DFT results

DFT (PBE) run on MoFeCo3Cu3 (space group P-4m2) finished: mean density of states in a window of roughly ±0.2 eV centred on E_F = 1.013 states/eV per atom, spin polarization near the Fermi level = -29.28 %, largest local spin magnetic moment μ_spin = 2.738 Bohr magnetons
DFT (r2SCAN) run on MgGaAlSe₄ (space group I4̄), P = 2 GPa finished: min. optical phonon freq. at Γ (imag. as negative) = 84.49 cm-1, mean high-frequency relative permittivity = 5.500, static refractive index n(0) averaged over directions = 2.345, birefringence (n_e − n_o) = 0.048
PBE+SOC run on ordered TaAs₀.₅P₀.₅ (space group Imm2), (001)-plane biaxial strain: -0.75% finished: mean density of states in a window of roughly ±0.2 eV centred on E_F = 0.124 states/eV per atom
PBE+D3(BJ) run on CdCl₂ (cadmium(II) chloride) (space group R3̄m) (remark: without LO-TO splitting) finished: highest optical phonon frequency at Γ = 222 cm-1
DFT-LDA run on TiN (space group Fm-3m), on the lattice of ZrN (remark: without LO-TO splitting) finished: highest optical phonon frequency at Γ = 272 cm-1
DFT (r2SCAN) run on BiFeO₃ (BFO) (space group R3m) finished: mean density of states in a window of roughly ±0.2 eV centred on E_F = 0.343 states/eV per atom, spin polarization near the Fermi level = -40.18 %, largest local spin magnetic moment μ_spin = 3.885 Bohr magnetons; vs measured: BiFeO3 (R3c): ordered moment = 3.8 μB (for Fe, approximate)
DFT (PBEsol) run on Ga₂NP (space group P3m1) finished: formation enthalpy = -0.2 eV per atom
DFT (r2SCAN) run on HfSn₂S₅Se, nanosheet (remark: doubtful) finished: conduction band minimum below the vacuum level = 5.6 eV
hybrid DFT (HSE06) run on ScGe₂SbS₅, nanosheet, uniaxially strained by -1% along a shortest lattice vector (remark: doubtful) finished: conduction band minimum below the vacuum level = 5.6 eV
LAK run on polarite (BiPd) finished: mean density of states in a window of roughly ±0.4 eV centred on E_F = 0.443 states/eV per atom
DFT (PBEsol) run on Ti3CoPd2Ge3 (space group Amm2), +2% uniaxial strain along [001] finished: mean density of states in a window of roughly ±0.2 eV centred on E_F = 0.767 states/eV per atom
r²SCAN+rVV10 run on GeBiGa₃Te₇ (space group P3m1) (remark: doubtful: the average over energy may be far from the value at the Fermi level itself, and can even change the other way) finished: mean density of states in a window of roughly ±0.4 eV centred on E_F = 0.290 states/eV per atom
HSE06@PBE run on SbBr3 (space group C2/m), -1.6% uniaxial strain along [100] finished: computed bandgap energy = 2.9 eV
DFT (PBEsol) run on TiVSi₄ (space group Amm2), (010)-plane biaxial strain: -1.2% finished: a = 3.509 angstrom, lattice parameter b = 3.488 angstrom, unit-cell edge length c = 12.86 angstrom, mass density = 4.455 g/cm³, mean nearest-neighbour distance = 2.460 angstrom, minimum distance from Si to its nearest neighbors = 2.380 angstrom
LAK run on WS₂ (tungsten disulphide), nanosheet finished: min. optical phonon freq. at Γ (imag. as negative) = 293.1 cm-1
DFT (PBE) run on IrNi₂Si₆ (space group P3̄m1) finished: formation enthalpy = -0.4 eV per atom
PET-OMat-S (machine-learned potential) run on 2H-gold finished: atomic volume = 18 Å³ per atom; vs measured: volume = 17.77 Å³/atom (diffraction)
PET-OMat-S (machine-learned potential) run on In3Ga4AlN8 (space group Pm) (remark: without LO-TO splitting) finished: highest optical phonon frequency at Γ = 676 cm-1
DFT-LDA run on VNiSi (space group F4̄3m) finished: mean density of states in a window of roughly ±0.2 eV centred on E_F = 1.365 states/eV per atom, mean Fermi speed = 1.528 10⁵ m/s, spin polarization near the Fermi level = 68.04 %, largest local spin magnetic moment μ_spin = 0.626 Bohr magnetons
hybrid DFT (HSE06) run on AlB2N3 (space group R32) finished: computed lowest direct bandgap = 3.472 eV
DFT-LDA run on LuSe (lutetium monoselenide) (space group P6₃mc) finished: atomic volume = 27 Å³ per atom; vs measured: LuSe (Fm-3m): volume = 21.67 Å³/atom (diffraction)
r²SCAN+rVV10+SOC run on SeS₂ (selenium disulfide) (space group C2), C2 ordered phase, 33% dissimilar pairs (remark: doubtful: it includes the strain energy of another functional's geometry) finished: formation enthalpy = 0.0 eV per atom
WC run on Sc₂Ti₂O₇ (space group C2/m), (010)-plane biaxial strain: +1.5% finished: computed bandgap energy = 3.7 eV
DFT (PBE) run on Pb₂SnTiO₆ (space group Pmm2) finished: effective mass of electrons = 0.82 m_0
DFT (PBE) run on W4Fe2B (space group Fd-3m) finished: atomic volume = 13 Å³ per atom
DFT (PBE) run on CoCu (space group R-3m) finished: atomic volume = 11 Å³ per atom
DFT (PBE) run on V₂Rh₃Pd₃ (space group P6₃/mmc) finished: largest local spin magnetic moment μ_spin = 0.490 Bohr magnetons
DFT (r2SCAN) run on ThCr2Si2-type BaNi₂As₂ finished: mean density of states in a window of roughly ±0.2 eV centred on E_F = 0.725 states/eV per atom
r²SCAN+D3(BJ) run on Mo4S7Se (space group Cm), -0.8% biaxial strain in the (100) plane finished: computed lowest direct bandgap = 1.576 eV
DFT (PBEsol) run on Se (selenium) (space group P3₁21) finished: min. optical phonon freq. at Γ (imag. as negative) = 127.3 cm-1
DFT (PBE) run on Al₄HfZrC₅ (space group R3m), uniaxial [112̄0] strain of +1.5% finished: mean density of states in a window of roughly ±0.4 eV centred on E_F = 0.156 states/eV per atom, E(ε) − E(0) = 2.669 meV atom⁻¹, axial stress under uniaxial loading (tensile positive) = 4.828 GPa
PBE+D3(BJ) run on InB₆P₇ (space group Fmm2) finished: mass density = 2.810 g/cm³, mean nearest-neighbour distance = 1.884 angstrom, a = 6.950 angstrom, lattice parameter b = 23.55 angstrom, unit-cell edge length c = 5.726 angstrom, P-site bond distance averaged over the first neighbor shell = 1.867 angstrom